Compound & Space group & System & Method & Remark & Result & expt. \\
\hline
LaScSbF & #139 & - & r²SCAN+rVV10 & the magnetic order is undecided & net magnetic moment 0.2 μB/atom & - \\
Si3(NH3)H3NBr6 & P1 & - & HSE06 & - & calculated band gap 5.2 eV & - \\
Tl2WO4 & Fd-3m & - & HSE06 & - & calculated least direct gap 2.62 eV & - \\
calcium pyrovanadate & #12 & - & r²SCAN & - & shear modulus 32 GPa; Young's modulus 84 GPa & - \\
rubidium aluminate & #33 & - & PBE & - & density 3.72 g/cm³; energy above competing phases -146 meV/atom; cohesive energy 5.12 eV/atom & - \\
SrYFeO4 & #129 & - & r²SCAN+U & - & largest atomic moment 3.84 μB; magnetisation 0.00 T; lead of parallel spins over the best other order -239 meV per magnetic atom & - \\
CaB2C4 & Amm2 & - & r²SCAN & - & volume 11 Å³/atom & - \\
RbCuCl2F & #140 & - & a test of r²SCAN's magnetic order (no splitting calculated) & - & mean altermagnetic splitting in HSE06 0.000 eV & - \\
MDH & #31 & - & vdW-DF-cx & - & density 2.23 g/cm³; energy above competing phases 67 meV/atom & Mg(OH)2 (brucite, P-3m1): density 2360 kg/m³ (288 K) \\
RbCuZrS3 & #65 & - & r²SCAN+rVV10 & - & net magnetic moment 0.0 μB/atom & - \\
Au4In3Sn & #25 & - & r²SCAN & - & volume 21 Å³/atom & - \\
neodymium pyrosilicate & #12 & - & r²SCAN & 4f moments left out & net magnetic moment 0.0 μB/atom & - \\
KLu2AuO4 & #164 & gap: HSE06, wavelength: 589, thickness: 500 & an independent-particle absorption spectrum (r²SCAN+rVV10, shifted to HSE06's gap) & - & calculated height of the onset of absorption above the band gap 0.00 eV; spread of the onset of absorption between polarisations 0.79 eV; absorption coefficient at 589 nm 0.00 per μm; limiting solar efficiency of a film 500 nm thick 0.7 %; refractive index at 589 nm 2.20; birefringence at 589 nm 0.186 & - \\
CsNaNi2F6 & #38 & - & HSE06 & - & calculated least direct gap 6.18 eV & - \\
RbCuO & Cmcm & - & r²SCAN & - & volume 23 Å³/atom & RbCuO (I4/m): volume 22.12 Å³/atom (diffraction) \\
KLi2NbO4 & #121 & - & r²SCAN & - & density 3.29 g/cm³; energy above competing phases 48 meV/atom; cohesive energy 5.22 eV/atom & - \\